Task: estimate the HSE06 result for InAl3N3As (space group Pm) (under 16 GPa pressure) (remark: without LO-TO splitting).
Answer: ω_max(Γ) 801 cm^-1

Q: What does MACE-MPA-0 (machine-learned potential) give for Sc3FeO (space group Pm-3m)?
A: The atomic volume is 18 A^3/atom.

Q: What does PBEsol give for In2Al5As6Sb (space group R3m) ((0001) biaxial strain, ε∥ = -2.25%, ε⊥ = 0)?
A: The energy difference ΔE with respect to the unstrained lattice is 11.70 meV/atom and the average in-plane stress (tensile positive) is -3.560 GPa.

Task: estimate the SevenNet-l3i5 (machine-learned potential) result for TiMo2 (space group Fd-3m) (remark: without LO-TO splitting).
Answer: ω_max(Γ) 266 cm^-1

Task: estimate the r2SCAN+rVV10 result for MgGe2I6 (space group C2/m) (remark: without LO-TO splitting).
Answer: ω_max(Γ) 230 cm^-1

Q: What does PET-OMat-S (machine-learned potential) give for CdZn6S7 (space group R3m) (+5.4% shear strain between [11-20] and [0001]) (remark: without LO-TO splitting)?
A: The ω_max(Γ) is 330 cm^-1.

Task: estimate the LDA result for high-pressure orthorhombic FeP4.
Answer: atomic volume 14 A^3/atom
Measurements on it find a volume of 14.13 Å³/atom (diffraction).

Q: What does MS0 give for PdAu2Zn2 (space group R-3m) (at 3 GPa)?
A: The atomic volume is 15 A^3/atom.